crystal & space group & theory & volume [Å³/atom] & experiment \\
\hline
ZrTiGe$_{2}$Si$_{2}$ & C2 & MACE-MPA-0 (machine-learned potential) & 16.1 & - \\
Ir & - & PBE & 14.5 & volume = 14.15 Å³/atom (diffraction) \\
ScAlIn$_{2}$O$_{6}$ & R3 & PBE & 11.6 & - \\
ordered Cs$_{0.5}$Rb$_{0.5}$Cl & P4/mmm & CHGNet 0.3.0 (machine-learned potential) & 41.0 & - \\
Ca$_{3}$GeN & Pm$\bar{3}$m & LDA & 20.7 & volume = 21.53 Å³/atom (diffraction) \\
PbSrSn$_{2}$O$_{6}$ & P4/mmm & PBE & 14.0 & - \\
Sc$_{3}$InGa$_{2}$N$_{6}$ & P2/m & PBEsol & 10.9 & - \\
Hf$_{12}$CoAgBi$_{4}$ & P$\bar{6}$2m & PBE & 22.1 & - \\
AlBAs$_{2}$ & C2/m & PBE & 18.6 & - \\
NbMoWReS$_{8}$ & Pmm2 & r²SCAN+D3(BJ) & 17.9 & - \\
ordered Cd$_{0.75}$Hg$_{0.25}$Te & P$\bar{4}$3m & Stillinger-Weber (force field) & 33.9 & - \\
Hg$_{2}$MgZn$_{5}$S$_{4}$Te$_{4}$ & P1 & MACE-MPA-0+D3(BJ) (machine-learned potential) & 25.5 & - \\
Li$_{2}$AlInTe$_{4}$ & I$\bar{4}$ & r2SCAN & 31.8 & - \\
W2B & I4/mcm & r2SCAN & 12.3 & volume = 12.26 Å³/atom (diffraction) \\
Al2 Ga1 In1 N2 P2 & Pm & PBE & 16.6 & - \\
CrB-type NbB & Cmcm & PBEsol & 11.2 & volume = 11.39 Å³/atom (diffraction) \\